According to r²SCAN+rVV10, SrSnTe3 in Pnma has an average volume per atom of 32.3 Å³ per atom.
According to r²SCAN, TlAl(BO3)2 in R-3 has an average volume per atom of 9.6 Å³ per atom.
According to r²SCAN, HfTiN in Pmn2_1 has an average volume per atom of 13.8 Å³ per atom.
According to r²SCAN+rVV10, RbTl4Br5 in Immm has an average volume per atom of 36.7 Å³ per atom.
According to r²SCAN, Mn5Sn7 in I4mm has an average volume per atom of 21.2 Å³ per atom.
At the r²SCAN level, ScZr9Al2 in P4/mmm shows an average volume per atom of 21.8 Å³ per atom.
According to r²SCAN, Ti2Ni2Sb in P4/mbm has an average volume per atom of 14.9 Å³ per atom.
According to r²SCAN, La2PdZn4Ge3 in P-4m2 has an average volume per atom of 19.4 Å³ per atom.
According to r²SCAN+rVV10, CrGeTe6 in C2/m has an average volume per atom of 29.7 Å³ per atom.
At the r²SCAN level, LiCeF5 in I4_1/a shows an average volume per atom of 12.7 Å³ per atom.
According to r²SCAN, Hf2Ni3Cu2 in C2/m has an average volume per atom of 13.8 Å³ per atom.
According to r²SCAN, Ni2PdZn4 in I4/mmm has an average volume per atom of 13.8 Å³ per atom.
According to r²SCAN+rVV10, Ta3MoSe2S6 in Imm2 has an average volume per atom of 19.8 Å³ per atom.
According to r²SCAN, LaCuSn in P63/mmc has an average volume per atom of 25.2 Å³ per atom.
According to r²SCAN, Ba2Au2Ge in C2/m has an average volume per atom of 30.9 Å³ per atom.
At the r²SCAN level, LaMnC2 in Cc shows an average volume per atom of 14.5 Å³ per atom.
According to r²SCAN, Co3RhAs4 in Pm has an average volume per atom of 13.9 Å³ per atom.
According to r²SCAN, Zr6Sb2As in Amm2 has an average volume per atom of 21.8 Å³ per atom.
According to r²SCAN, V3NiIr2 in Cmmm has an average volume per atom of 13.0 Å³ per atom.
According to r²SCAN+rVV10, Sr5Bi3 in P6_3/mcm has an average volume per atom of 37.9 Å³ per atom.
At the r²SCAN+rVV10 level, CsTlSiTe3 in C2/m shows an average volume per atom of 38.4 Å³ per atom.
At the r²SCAN level, BaPd2Au3 in P6/mmm shows an average volume per atom of 20.8 Å³ per atom.
At the r²SCAN level, BaMgPd2Ga2 in P-3m1 shows an average volume per atom of 21.9 Å³ per atom.
At the r²SCAN+rVV10 level, Cs2MoOS3 in Pnma shows an average volume per atom of 30.3 Å³ per atom. Experimentally, it has a volume of 30.89 Å³/atom (diffraction).